Calculated properties

[PBEsol] MgLaNi4 in F-43m, +3% biaxial strain in the (001) plane, other dimensions held: average DOS within approximately ±0.2 eV of the Fermi level = 1.019 states/eV per atom, strain energy per atom = 19.71 meV atom⁻¹, average in-plane normal stress (+ tensile, − compressive) = 7.008 GPa
[PBEsol] hexagonal PuH3 in P6_3/mmc: V/N = 9.6 Å³ per atom
[r2SCAN] cubic Rb2LiCdF6 in Fm-3m: lattice parameter a = 8.395 Å, D_calc = 4.538 g/cm3, mean NN distance = 2.241 Å, shortest Rb–neighbor distance in the first coordination shell = 2.969 Å, longest center-to-vertex distance in the Rb coordination polyhedron = 2.969 Å
[r2SCAN] orthorhombic Zr3Bi2Sb in Cmcm, -3% uniaxial strain parallel to [010]: lattice parameter a = 3.898 Å, lattice parameter b = 10.40 Å, cell parameter along the c axis = 14.45 Å, D_calc = 9.228 g/cm3, mean NN distance = 2.926 Å, shortest Bi–neighbor distance in the first coordination shell = 2.899 Å
[r2SCAN] Pb5SnSe6 in P-3m1, +3% uniaxial strain along [0001], other dimensions held: strain energy per atom = 6.013 meV atom⁻¹, σ_uniaxial (tensile > 0) = 2.225 GPa
[PBEsol] ZnIn2O4, 2D sheet: average DOS within approximately ±0.2 eV of the Fermi level = 0.181 states/eV per atom, in-plane ⟨Y2D⟩ = 130.4 N/m
[B3LYP] cubic Ba2TiSnO6 in Fm-3m, -0.75% (001) biaxial strain: calculated bandgap = 5.01 eV
[r2SCAN] orthorhombic Be2GeSiAs4 in Fmm2: total-energy difference E − E(ordered I-4) = 4.094 meV atom⁻¹
[HSE06] CoPSe in P21/c: V/N = 14.7 Å³ per atom
[AM05] hexagonal MoCu3Co2 in P-6m2 (remark: doubtful: it includes the strain energy of another functional's geometry): E_f = 0.29 eV atom⁻¹
[HSE06] orthorhombic Ti2In in Cmcm: calculated bandgap = 0.00 eV
[WC] Co3Ga in Fm-3m: calculated bandgap = 0.00 eV
[PBEsol] orthorhombic GaAl3P2Sb2 in Amm2, -1% uniaxial strain parallel to [001]: harmonic average of the effective mass of holes over crystal directions = 0.208 m₀, strain energy per atom = 0.515 meV atom⁻¹, σ_uniaxial (tensile > 0) = -0.669 GPa
[PET-OMat-S (machine-learned potential)] tetragonal Nb5Ni in P4/mmm: Voigt–Reuss–Hill shear modulus = 22.56 GPa, Hill-averaged Young's modulus = 64.89 GPa, elastic modulus C11 = 219.2 GPa, elastic modulus C12 = 169.1 GPa, elastic modulus C13 = 141.8 GPa, elastic modulus C33 = 235.5 GPa
[MACE-MPA-0 (machine-learned potential)] trigonal Li2SrO2 in P-3m1: bulk elastic modulus = 73 GPa
[PBEsol] KNaSr2Cl6 in R3, +1.5% uniaxial strain along [11-20]: strain energy per atom = 0.361 meV atom⁻¹, σ_uniaxial (tensile > 0) = 0.298 GPa
[r²SCAN+D3(BJ)] rhombohedral In3Te4 in R-3m, -1.6% uniaxial strain parallel to [1-100]: lattice parameter a = 4.225 Å, cell parameter along the c axis = 41.44 Å, D_calc = 6.578 g/cm3, mean NN distance = 2.917 Å, shortest Te–neighbor distance in the first coordination shell = 2.851 Å, longest center-to-vertex distance in the Te coordination polyhedron = 3.220 Å [experiment: unstrained In3Te4 (hR7, R-3m): a = 4.27, c = 40.9 Å]
[BEEF-vdW] hexagonal Zr4C2PSe in P-6m2: V/N = 16.2 Å³ per atom
[optB88-vdW] orthorhombic LaAu in Pnma: calculated bandgap = 0.00 eV
[HSE06+D3(BJ)] triclinic C12H16Cl2AgN4O8 in P-1: average DOS within approximately ±0.4 eV of the Fermi level = 0.066 states/eV per atom
[GFN1-xTB (tight binding)] monoclinic Al7P6Sb in Cm: V/N = 21.8 Å³ per atom
[r2SCAN] tetragonal MnAuZn6 in P4/mmm, spins antiparallel between neighbouring (001) planes (remark: doubtful: it includes the strain energy of another functional's geometry): total energy relative to the ferromagnetically initialized calculation = -33.92 meV per Mn atom
[r2SCAN] orthorhombic TaNi3 in Pmmn, -1.5% (001) biaxial strain: lattice parameter a = 4.148 Å, lattice parameter b = 4.988 Å, cell parameter along the c axis = 4.572 Å, D_calc = 12.53 g/cm3, mean NN distance = 2.489 Å, shortest Ta–neighbor distance in the first coordination shell = 2.499 Å [experiment: TaNi3 (Pmmn): a = 4.25, b = 5.114, c = 4.542 Å (diffraction, on the paper's own axes)]
[PBEsol] hexagonal LuCu2Al3 in P6/mmm (remark: without LO-TO splitting): maximum zone-center phonon frequency (no LO-TO splitting) = 497 cm⁻¹